Crystal	Symmetry	experiment	Functional	Result
D022 vanadium trialuminide	-	formation enthalpy = -111 kJ/mol (at 298 K, by calorimetry)	PBE	ΔE_f -0.29 eV/atom
orthorhombic gadolinium manganite	-	volume = 11.59 Å³/atom (diffraction)	BLYP	cell volume per atom 12.3 Å³/atom
Ta4Ba5O15	P-3m1, No. 164	volume = 14.23 Å³/atom (diffraction)	PBE+D3	cell volume per atom 14.4 Å³/atom
CTGS (calcium tantalum gallium silicate)	-	C33 = 227.3 GPa (296 K, at constant electric field), C44 = 39.02 GPa (4.2 K, ultrasonic pulse-echo), C66 = 44.2 GPa (langasite type, single crystal, 298 K, resonance-antiresonance)	r2SCAN	elastic stiffness c33 230 GPa; elastic stiffness c44 33.0 GPa; elastic stiffness c66 41.3 GPa